Calculated properties

PBEsol gives Ti2SrBaO6 [P4/mmm] (+3% (001) biaxial strain) a V/N of 12.8 Å^3/atom.

revTPSS predicts that CoRh [R-3m] has a N(E) within ~0.4 eV of EF of 1.329 states/eV per atom and a maximum local spin moment of 1.740 μB.

LDA predicts that YAl2N3 [Immm] (on the lattice of YSc2N3) has a calculated energy gap of 1.12 eV.

SCAN gives rock-salt HfC a V/N of 12.4 Å^3/atom.

LDA gives Zr2SrBaO6 [Amm2] (uniaxial ε_[010] = +1.5%, ε⊥ = 0) an average electron effective mass of 0.51 m0.

LDA gives AlB2-type HfB2 (+2.4% (0001) biaxial strain) a frequency of the lowest Γ-point optical mode (negative values denote imaginary frequencies) of 450.4 cm⁻¹.

PET-OMat-S (machine-learned potential) predicts that Nb5C6 [P6_3/mcm] has a formation energy per atom of -0.10 eV/atom.

PBE gives δ-MoN [P6_3mc] (-2.4% (0001) biaxial strain) an a of 5.612 Å, a lattice constant c of 5.751 Å, a ρ of 9.313 g/cm3, a mean distance to the closest neighbouring atom of 2.138 Å, a shortest N nearest-neighbour distance of 2.121 Å and a maximum distance from N to its first-shell neighbors of 2.214 Å. As measured, unstrained MoN (hexagonal, N superlattice, P63mc) has a = 5.725, c = 5.608 Å. As measured, unstrained MoN (phase not stated) has a density of 9180 kg/m³.

PBEsol predicts that Al8Fe4Y [I4/mmm] has an a of 8.632 Å, a lattice constant c of 4.982 Å, a ρ of 4.725 g/cm3 and a mean distance to the closest neighbouring atom of 2.566 Å. In experiments on it, a = 8.72, c = 5.04 Å (CeMn4Al8 type (ordered ThMn12), X-ray diffraction).

rev-vdW-DF2 predicts that NbHfCN [P4/mmm] has a N(E) within ~0.2 eV of EF of 0.359 states/eV per atom, a mean Fermi speed of 7.803 10⁵ m/s, a Hill-averaged shear modulus GH of 185.4 GPa, a modulus of elasticity (Hill average) of 459.0 GPa, a c11 of 551.3 GPa and a c12 of 233.9 GPa.

GFN1-xTB (tight binding) gives SnSi4C5 [I-4m2] (+1.5% (100) biaxial strain) a directionally averaged hole effective mass (harmonic mean) of 0.807 m0, a total energy per atom referenced to zero strain of 7.081 meV/atom and an avg. in-plane stress (+ = tension) of 6.346 GPa.

RPBE gives TiZrGe [Cmcm] (+2.4% biaxial strain in the (001) plane, other dimensions held) a DOS at the Fermi level of 1.419 states/eV per atom, a total energy per atom referenced to zero strain of 18.24 meV/atom and an avg. in-plane stress (+ = tension) of 5.996 GPa.

r²SCAN+rVV10 gives Ta2O5 [Cm] a V/N of 12.7 Å^3/atom. When Ta2O5 (Pmmm) is measured, the volume is 12.73 Å³/atom (diffraction).

LDA predicts that W2MoVS8 [Pmm2] (-0.75% biaxial strain in the (010) plane) has a calculated energy gap of 0.00 eV.

PBEsol predicts that Cu2NiSnSe4 [I-4] (+0.5% biaxial strain in the (110) plane) has a strain component in the direction normal to (110) of -0.622 %.

PET-OMat-S (machine-learned potential) gives NbTaP2 [Pmc2_1] a total energy with respect to the Pmm2-ordered phase of -0.176 meV/atom.

PBEsol gives HgMgSe2 [Pm] (+0.5% (001) biaxial strain) a maximum distance from Mg to its first-shell neighbors of 2.585 Å and a strain component in the direction normal to (001) of -0.497 %.

LDA gives 3R-MoS2 a calculated direct band gap of 1.769 eV.

PBE+D3(BJ) predicts that Al2SeS [P-6m2] (on the lattice of Ga2SeS) has a compression modulus of 35 GPa.

PBEsol predicts that Pd2GeSi [P21/m] (on the lattice of Ni2GeSi) has a mean distance to the closest neighbouring atom of 2.345 Å and an average distance from the Pd site to its 10 nearest neighbors of 2.513 Å.

MACE-MPA-0+D3(BJ) (machine-learned potential) predicts that Ti2N2ClBr [Pmm2] has a compression modulus of 46 GPa.

PBE predicts that Ta7NbC8 [C2/m] has a shortest Nb nearest-neighbour distance of 2.250 Å and a maximum distance from Nb to its first-shell neighbors of 2.253 Å.

PBE predicts that NbMo5N6 [P-3m1] has a ρ of 8.932 g/cm3, a mean distance to the closest neighbouring atom of 2.182 Å, an a of 2.869 Å, a lattice constant c of 17.13 Å and an average distance from the Nb site to its 6 nearest neighbors of 2.220 Å.

SevenNet-l3i5+D3(BJ) (machine-learned potential) gives InGaO3 [R3c] (R3 order with 100% unlike pairs) a total energy with respect to the R-3-ordered phase of 2.037 meV/atom.

PBEsol predicts that Zn2Mg2S3Se [P3m1] (+2.4% biaxial strain parallel to (10-10), zero out-of-plane strain) has a mean distance to the closest neighbouring atom of 2.412 Å, a shortest Zn nearest-neighbour distance of 2.355 Å and a maximum distance from Zn to its first-shell neighbors of 2.416 Å.

HSE06@PBE predicts that TaBiPb2O6 [I4/m] has a calculated energy gap of 2.17 eV.

PBE predicts that ScY3O6 [R3] has an a of 5.685 Å, a lattice constant c of 14.89 Å, a ρ of 4.873 g/cm3 and a mean distance to the closest neighbouring atom of 2.175 Å.

vdW-DF-cx gives SnWS3Se [P3m1] (+2% biaxial strain parallel to (0001), zero out-of-plane strain) a N(E) within ~0.2 eV of EF of 0.260 states/eV per atom.

PBEsol predicts that SnSi2 [I4/mmm] has an a of 3.313 Å, a lattice constant c of 10.24 Å, a ρ of 5.168 g/cm3 and a mean distance to the closest neighbouring atom of 2.685 Å.

SevenNet-0 (machine-learned potential) predicts that Co3Mn [P-6m2] (remark: without LO-TO splitting) has a highest Γ-point phonon frequency of 307 cm⁻¹.

r²SCAN+D4 gives GaB7N8 [Imm2] a V/N of 9.8 Å^3/atom.

PET-OMat-S (machine-learned potential) gives Mg4Cu4S5Se3 [R3m] a compression modulus of 59 GPa.